We ran BEEF-vdW on B2PSb (R3m) and found that its cell volume per atom is 15.1 Å^3/atom.
We ran HSE06 on AlMg4 (I4/m) and found that its cell volume per atom is 21.4 Å^3/atom.
We ran rev-vdW-DF2 on PbCd2Se3 (Imm2) and found that its cell volume per atom is 33.0 Å^3/atom.
We ran PET-OMAD-S (machine-learned potential) on TiSe2 (Pbcn) (-2.4% biaxial strain in the (001) plane) and found that its cell volume per atom is 20.2 Å^3/atom. Measurements on unstrained TiSe2 (P-3m1) find a volume of 21.80 Å³/atom (diffraction).
When InN (F-43m) is calculated with SCAN+rVV10, the cell volume per atom is 15.5 Å^3/atom. When InN (P63mc) is measured, the volume is 15.39 Å³/atom (diffraction).
We ran r2SCAN+D3(BJ) on As2SSe2 (R-3m) and found that its cell volume per atom is 22.0 Å^3/atom.
We ran r²SCAN on Cs2NaAsBr6 (Fm-3m) and found that its cell volume per atom is 34.2 Å^3/atom.
When In4GaSb5 (Imm2) is calculated with LDA, the cell volume per atom is 32.5 Å^3/atom.
When YMg5 (P2/m) is calculated with HSE06, the cell volume per atom is 24.6 Å^3/atom.
We ran rev-vdW-DF2 on AuPdSrSi2 (I-4m2) (+2.4% uniaxial strain along [110]) and found that its cell volume per atom is 19.3 Å^3/atom.
When WSi2C3 (P63mc) is calculated with HSE12+SOC, the cell volume per atom is 11.1 Å^3/atom.
We ran HSE06 on SnInSb (F-43m) and found that its cell volume per atom is 30.8 Å^3/atom.
When ordered Zn0.75Hg0.25S (P-43m) is calculated with WC, the cell volume per atom is 20.7 Å^3/atom.
When Ga2AlB6 (R-3m) is calculated with PBEsol, the cell volume per atom is 9.0 Å^3/atom.
When TeO2 (P212121) is calculated with PBEsol, the cell volume per atom is 15.1 Å^3/atom. Measurements on it find a volume of 15.23 Å³/atom (diffraction).
When CaInO6I (P312) is calculated with r2SCAN+D3(BJ)-ATM, the cell volume per atom is 13.5 Å^3/atom.
When ScSeCl (F-43m) is calculated with HSE06, the cell volume per atom is 22.5 Å^3/atom.
When L12 SnNi3 (Pm-3m) (-0.8% uniaxial strain along [001]) is calculated with PET-OMAD-S (machine-learned potential), the cell volume per atom is 12.4 Å^3/atom. In experiments on unstrained SnNi3 (Pm-3m), the volume is 13.03 Å³/atom (diffraction).
When MgCuIn (I4mm) is calculated with WC, the cell volume per atom is 17.9 Å^3/atom.
We ran PBEsol on MgPbSSe (R3m) and found that its cell volume per atom is 22.9 Å^3/atom.
When RhRuFeGe (F-43m) is calculated with vdW-DF2, the cell volume per atom is 14.8 Å^3/atom.
When Al6TiSc (P-6m2) is calculated with r2SCAN+D3(BJ), the cell volume per atom is 16.0 Å^3/atom.
We ran LDA on CuAgLa2 (Amm2) and found that its cell volume per atom is 24.6 Å^3/atom.
When TaTiSb (P4/nmm) is calculated with r²SCAN, the cell volume per atom is 18.8 Å^3/atom.